Simulation summary

| compound | space group | functional | bulk modulus B [GPa] | experiment |
|---|---|---|---|---|
| HfTa9Nb2C6 | Cm, No. 8 | DFT-r2SCAN | 266 | - |
| CuGaSb2 | Pca21 | r²SCAN+rVV10 | 61 | - |
| K4Cu3O2(BO3) | Pmmn, No. 59 | r²SCAN+U | 33 | - |
| Na6LiSc14As7S14 | R-3, No. 148 | DFT-r2SCAN | 62 | - |
| Se5S | C2, No. 5 | DFT-r2SCAN | 13 | - |
| ZrCl2 (zirconium dichloride) | P63/mmc, No. 194 | r²SCAN+rVV10 | 39 | - |
| PdSnS4 | R-3m, No. 166 | r²SCAN+rVV10 | 42 | - |
| Sr4Bi3 | I-43d, No. 220 | r²SCAN+rVV10 | 33 | - |
| Cs5KTi2O7 | P-1, No. 2 | DFT-r2SCAN | 34 | - |
| calcite-type scandium borate | R-3c, No. 167 | DFT-r2SCAN | 176 | bulk modulus 166 GPa (synchrotron powder XRD in a diamond anvil cell at room temperature) |
| K5Cu3O4 | P-1, No. 2 | r²SCAN+U | 30 | - |
| V5PS3 | Cm, No. 8 | DFT-r2SCAN | 96 | - |
| Sr4Ta3O10 | I4/mmm, No. 139 | DFT-r2SCAN | 172 | - |
| Zr4N3Cl2 | P-3m1 | DFT (LDA) | 75 | - |
| Zr5BC4 | I4/m, No. 87 | DFT-r2SCAN | 215 | - |
| Pd3As2Se8 | P-3m1, No. 164 | r²SCAN+rVV10 | 21 | - |
| SrNi2Ge | P63/mmc, No. 194 | DFT-r2SCAN | 81 | - |
| PbMo4Re2Se8 | P-1, No. 2 | r²SCAN+rVV10 | 75 | - |
| MgPt2Al4 | R-3m | DFT-PBEsol | 130 | - |
| Li2Ta2TeSe3 | P3m1, No. 156 | DFT-r2SCAN | 69 | - |
| Gd2YH3O3 | Imm2, No. 44 | DFT-r2SCAN | 129 | - |
| Mn3Ta6O11 | P-3m1, No. 164 | r²SCAN+U | 202 | - |
| Ni3In2Ga | P6/mmm | DFT-r2SCAN | 124 | - |
| Bi4Se5S | C2/m | r²SCAN+rVV10 | 34 | - |